Simulation summary

* LiAsF4 (C2): r2SCAN calculated E_gap 5.56 eV
* ZrPd2Zn (I4/mmm), no spin: r2SCAN formation energy -0.69 eV per atom
* Ag2BiTeI3 (Cm): r2SCAN+D4 density 6.64 g/cm^3, energy above the convex hull of competing phases 34 meV/atom
* LuZrF6 (Fm-3m): r2SCAN cell volume per atom 19.3 Å³/atom
* PtInSn (F-43m): r2SCAN total magnetic moment per atom 0.00 μB/atom
* CaLu2HfO6 (Pmc21), spin-paired calculation: r2SCAN formation energy -3.61 eV per atom
* Na2MnRuO4 (C2/m): r2SCAN+U calculated direct gap E_g^dir 0.51 eV
* gamma-cesium lead trichloride: r2SCAN+rVV10 density 4.29 g/cm^3, energy above the convex hull of competing phases 10 meV/atom, E_coh 3.39 eV per atom; vs expt.: density 4.24 g/cm³ (orthorhombic, 298 K)
* FeOCl-type zirconium nitride iodide: r2SCAN+D3 density 5.29 g/cm^3, energy above the convex hull of competing phases -126 meV/atom; vs expt.: density 5.31 g/cm³ (FeOCl type, X-ray density, X-ray powder diffraction)
* vacancy-ordered double perovskite rubidium hexabromopalladate(IV) (Fm-3m): an optimally tuned hybrid with spin-orbit coupling calculated E_gap 1.99 eV
* BaRu2P2 (I4/mmm): r2SCAN+rVV10 calculated E_gap 0.00 eV
* K2BaSrAs2 (Pmc21): DD-RSH-CAM with spin-orbit coupling calculated difference between the lowest direct and fundamental band gaps (E_dir − E_g) in DD-RSH-CAM 0.08 eV
* Li2Mn5Ga5 (P4/mmm): r2SCAN maximum local magnetic moment 3.67 μ_B, magnetisation μ_0M 0.26 T, abs((N_↑ − N_↓)/(N_↑ + N_↓)) at E_F 4 %, ferromagnetic stabilization energy relative to the lowest competing magnetic order -79 meV per magnetic atom
* molybdenum mononitride (P21/c): r2SCAN cell volume per atom 10.1 Å³/atom; vs expt.: MoN (P63mc): volume 10.01 Å³/atom (diffraction)
* HfCuSn (P63mc): PBE calculated E_gap 0.00 eV
* LiSrScAs2 (I-4m2): HSE06 calculated direct gap E_g^dir 1.23 eV
* SrFe2Se4 (I-4): r2SCAN cell volume per atom 27.6 Å³/atom
* La2NiTiO6 (R-3): r2SCAN+U maximum local magnetic moment 1.69 μ_B, magnetisation μ_0M 0.00 T, ferromagnetic stabilization energy relative to the lowest competing magnetic order -6 meV per magnetic atom; vs expt.: La2NiTiO6 (P21/c): ordered moment 2.05 μB (for Ni, 1.5 K, neutron powder diffraction)
* spinel MgV2O4 (Fd-3m): PBE total magnetic moment per atom 0.00 μB/atom
* La2LuAlO6 (R-3): r2SCAN calculated E_gap 4.67 eV
* UMoB4 (Pbam): r2SCAN (remark: the magnetic order is undecided) maximum local magnetic moment 1.54 μ_B, magnetisation μ_0M 0.32 T, abs((N_↑ − N_↓)/(N_↑ + N_↓)) at E_F 0.0 %
* Cu2BeBr4 (I-42m): AFQMC on cohesion (with the RPA's size correction) auxiliary-field QMC cohesive energy E_coh 3.14 eV per atom, correlation share of E_coh 35 %
* Ac2NiMnO6 (Fm-3m): r2SCAN+U density 9.10 g/cm^3, energy above the convex hull of competing phases -47 meV/atom
* Ca2Pt2Al (C2/c): r2SCAN total magnetic moment per atom 0.00 μB/atom